{"formula": "CoNi2", "sg": "P-3m1, No. 164", "case": "(01-11) slab", "xc": "r²SCAN", "surface energy [J/m2]": 2.2}
{"formula": "Ti2ReNi2Ga", "sg": "Cmcm", "xc": "r²SCAN", "volumetric mass density [g/cm³]": 9.37, "signed distance to the hull of all other phases (positive above) [meV atom⁻¹]": 182, "atomisation energy per atom [eV atom⁻¹]": 5.19, "N(EF) [per eV per atom]": 0.89}
{"formula": "bismuth sulphide", "sg": "R-3m, No. 166", "measured": "Bi2S3 (Pnma): bulk modulus = 38.9 GPa (powder, pressure-volume equation of state)", "xc": "r2SCAN+D4", "compression modulus [GPa]": 32}
{"formula": "GaTi2CO2", "sg": "R-3m, No. 166", "xc": "r²SCAN", "volumetric mass density [g/cm³]": 5.08, "signed distance to the hull of all other phases (positive above) [meV atom⁻¹]": 112, "atomisation energy per atom [eV atom⁻¹]": 6.15, "N(EF) [per eV per atom]": 0.26}
{"formula": "AuO2", "sg": "Pnma", "case": "(001) surface", "xc": "r2SCAN+rVV10", "surface energy [J/m2]": 0.5}
{"formula": "PdHfTi2S6", "sg": "R-3", "case": "(11-26) surface", "xc": "r²SCAN", "work function φ [eV]": 5.6}
{"formula": "TlCu5S3", "sg": "Cmcm, No. 63", "xc": "r²SCAN", "heat of formation [eV atom⁻¹]": -0.3}
{"formula": "ZrFe4P2", "sg": "P4_2/mnm, No. 136", "xc": "r²SCAN", "heat of formation [eV atom⁻¹]": -0.6}
{"formula": "NiIrGa3", "sg": "P3m1, No. 156", "case": "(11-20) slab, non-spin-polarized", "xc": "r2SCAN+rVV10", "surface energy [J/m2]": 1.6}
{"formula": "GeSi4C5", "sg": "I-4, No. 82", "xc": "r2SCAN+rVV10", "net spin moment [Bohr magnetons per atom]": 0.0}
{"formula": "Ti6Ga2O", "sg": "Fm-3m", "xc": "r²SCAN", "net spin moment [Bohr magnetons per atom]": 0.0}
{"formula": "RaBi2O6", "sg": "P-31m, No. 162", "xc": "HSE06", "heat of formation [eV atom⁻¹]": -1.3}
{"formula": "ThTaN3", "sg": "Pm-3m", "xc": "r²SCAN", "volumetric mass density [g/cm³]": 11.42, "signed distance to the hull of all other phases (positive above) [meV atom⁻¹]": 227, "atomisation energy per atom [eV atom⁻¹]": 7.14}
{"formula": "CaMgSe2", "sg": "R-3m, No. 166", "case": "(10-14) slab", "xc": "r²SCAN", "surface energy [J/m2]": 0.4}
{"formula": "Ba4InAs3Te", "sg": "Pbam", "xc": "HSE06", "computed band gap [eV]": 1.4}
{"formula": "iridium disulphide", "sg": "P-1, No. 2", "measured": "IrS2 (Pnma): formation enthalpy = -138 kJ/mol", "xc": "r²SCAN", "heat of formation [eV atom⁻¹]": -0.4}
{"formula": "Pb4Ru4O13", "sg": "F-43m", "xc": "r2SCAN+rVV10", "heat of formation [eV atom⁻¹]": -1.3}
{"formula": "CsKC8", "sg": "P-3m1, No. 164", "xc": "r2SCAN+rVV10", "computed band gap [eV]": 0.0}
{"formula": "K2BeSiS4", "sg": "P2/c, No. 13", "xc": "HSE06", "computed band gap [eV]": 4.1}
{"formula": "Cs2TeSe3", "sg": "P2_1/c, No. 14", "xc": "r2SCAN+rVV10", "compression modulus [GPa]": 12}
{"formula": "CuBe2GaTe4", "sg": "I-4, No. 82", "xc": "r2SCAN+rVV10", "average volume per atom [Å³/atom]": 25}
{"formula": "La11Cr4ThN20", "sg": "P4", "xc": "r²SCAN", "surface energy of the most stable facet and termination [J/m2]": 1.10, "work function of the most stable termination of the lowest-energy surface [eV]": 1.39}
{"formula": "CsNa2Ba2H4I2Cl", "sg": "I4/mmm, No. 139", "xc": "r²SCAN", "computed Eg (direct) [eV]": 4.23}
{"formula": "Sc7Fe6Ga", "sg": "R-3, No. 148", "xc": "r²SCAN", "average volume per atom [Å³/atom]": 17}